First-principles data

PBE gives Ba₃C (P6₃/mcm, No. 193) (-1% biaxial strain in the (0001) plane) a mean density of states in a window of roughly ±0.2 eV centred on EF of 0.928 states/eV per atom.
rigid-ion Morse (force field) gives ordered Ba₀.₅Sr₀.₅TiO₃ (P4/mmm, No. 123) a cell volume per atom of 12.4 Å3/atom.
When unstrained TiO2 (anatase, I41/amd) is measured, the electron mass is 1 m_e (smallest effective mass, slightly oxygen-deficient). GFN1-xTB (tight binding) gives anatase (titanium(IV) oxide) (-3% biaxial strain in the (110) plane, other dimensions held) (remark: doubtful) a me* of 0.93 m_e.
HSE06 gives GeIn₂O₇Si (Cm, No. 8) a theoretical energy band gap of 4.29 eV.
PBEsol predicts that Co₂NiRh (Cmmm, No. 65) has a cell volume per atom of 11.3 Å3/atom.
PBEsol predicts that cubic lanthanum aluminium oxide (Pm3̄m, No. 221) (-0.75% biaxial strain in the (001) plane) has a strain energy per atom of 1.579 meV/atom and an average in-plane stress (tensile positive) of -3.076 GPa.
PBEsol gives ordered K₀.₅Li₀.₅TaO₃ (R3, No. 146) (at 6 GPa) a cell volume per atom of 11.6 Å3/atom.
r²SCAN+rVV10 gives ordered SnS₀.₅Se₀.₅ (Amm2, No. 38) (remark: doubtful: the k-points may have missed a band edge, or a crossing of bands) a theoretical lowest direct bandgap of 0.864 eV.
PBE gives Al₄NbTi (Amm2, No. 38) a cell volume per atom of 16.4 Å3/atom.
PBE0 gives ordered GeS₀.₂₅Se₀.₇₅ (Pm, No. 6) (-3% biaxial strain in the (001) plane, other dimensions held) a theoretical lowest direct bandgap of 1.809 eV.
PBEsol gives LaSi₂Zn₃ (P6/mmm, No. 191) (started as P63/m) a cell volume per atom of 17.6 Å3/atom.
PBEsol predicts that half-Heusler yttrium platinum bismuth (+1.6% uniaxial strain along [001], other dimensions held) (remark: without LO-TO splitting) has a highest phonon wavenumber at q = 0 (without LO–TO splitting) of 161 cm-1.
PET-OMat-S (machine-learned potential) predicts that Ir₂NiPt (Pmmm, No. 47) has a VRH shear modulus G of 123.6 GPa, an isotropic Young's modulus in the Voigt–Reuss–Hill (VRH) scheme of 322.8 GPa, a Poisson's ratio (Voigt–Reuss–Hill average) of 0.306, a vL (polycrystal) of 4.825 km/s, a transverse elastic wave velocity in the polycrystal of 2.550 km/s and a ΘD (elastic) of 352.6 K.
PBE+D3(BJ) predicts that Ga₂NP (P3m1, No. 156) has a heat of formation of 0.02 eV per atom.
LDA predicts that AlIn₂P₂Sb (I4̄m2, No. 119) (+0.75% biaxial strain in the (001) plane) (remark: doubtful: the gap is so narrow that the bands may be crossed or inverted) has a theoretical energy band gap of 0.08 eV.
PBEsol predicts that HfZrO4 (Pmmn) (-1% biaxial strain in the (001) plane) has a strain energy per atom of 4.416 meV/atom and an average in-plane stress (tensile positive) of -6.126 GPa.
When MgGeO3 (C2/c) is measured, the volume is 10.88 Å³/atom (293 K, diffraction). rigid-ion Morse (force field) gives clinopyroxene MgGeO3 (C2/c) a cell volume per atom of 11.6 Å3/atom.
PBE gives titanium monosilicide (Cmmm, No. 65) (-2.4% uniaxial strain along [001]) (remark: without LO-TO splitting) a highest phonon wavenumber at q = 0 (without LO–TO splitting) of 367 cm-1.
PBE gives ordered Sc₀.₂₅Al₀.₂₅In₀.₅N (P2/m, No. 10) (-2% biaxial strain in the (001) plane) a cell volume per atom of 11.2 Å3/atom.
HSE06@PBE predicts that HfO₅W (I4mm, No. 107) has a theoretical energy band gap of 3.27 eV.
MACE-MPA-0 (machine-learned potential) gives O₆SnSr₂Ti (I4/m, No. 87) (-1.5% biaxial strain in the (100) plane) a cell volume per atom of 12.7 Å3/atom.
PBE gives a free-standing 2D crystal of SSeSn a me* of 0.35 m_e.
PBEsol predicts that K₂O₆TaV (Fm3̄m, No. 225) has a VRH shear modulus G of 112.5 GPa, an isotropic Young's modulus in the Voigt–Reuss–Hill (VRH) scheme of 283.2 GPa, a C11 of 348.4 GPa, a C12 of 118.6 GPa and a C44 of 111.0 GPa.
PBE gives mu-phase Fe₆Ta₇ (spins alternating (0001) planes) a cell volume per atom of 14.7 Å3/atom.